HSE06@PBE predicts that Cd3STe2 (Cm, #8) (1 GPa) has a calculated bandgap energy of 1.00 eV.

GGA-PBEsol gives 4H-GeC (biaxially strained by -1% in the (0001) plane) (remark: without LO-TO splitting) a highest optical phonon frequency at Γ of 779 cm⁻¹.

HSE predicts that ordered Ge0.25Si0.75O2 (C2/m, #12) has a calculated minimum direct band gap of 6.104 eV.

GGA-PBE gives ordered CdSe0.5Te0.5 (R3m, #160) (biaxially strained by -2% in the (0001) plane) a lowest zone-center optical phonon frequency (negative if imaginary) of 30.34 cm⁻¹.

GGA-PBE predicts that ZrTaVSi6 (P2, #3) (+1.5% strain along the [010] axis, no transverse cell relaxation) has a density of states within about 0.2 eV of the Fermi energy of 0.292 states/eV per atom, a strain energy per atom of 4.026 meV atom⁻¹ and a uniaxial tensile stress (negative in compression) of 5.877 GPa.

GGA-PBEsol gives CuAlGeSe4 (I-4, #82) (biaxially strained by +1% in the (100) plane) a hole effective mass (harmonic mean over directions) of 0.273 mₑ, a strain energy per atom of 0.869 meV atom⁻¹ and a mean in-plane stress (negative in compression) of 0.641 GPa.

WC predicts that Ca2FeNbO6 (Pmm2, #25) has a magnetic moment of 0.38 μB/atom.

GGA-PBEsol predicts that CuCrO2 (C2/m) has a maximum site-projected spin moment of 2.617 μB. As measured, CuCrO2 (R-3m) has an ordered moment of 2.8 μB (single crystal, for Cr, 5 K, neutron diffraction).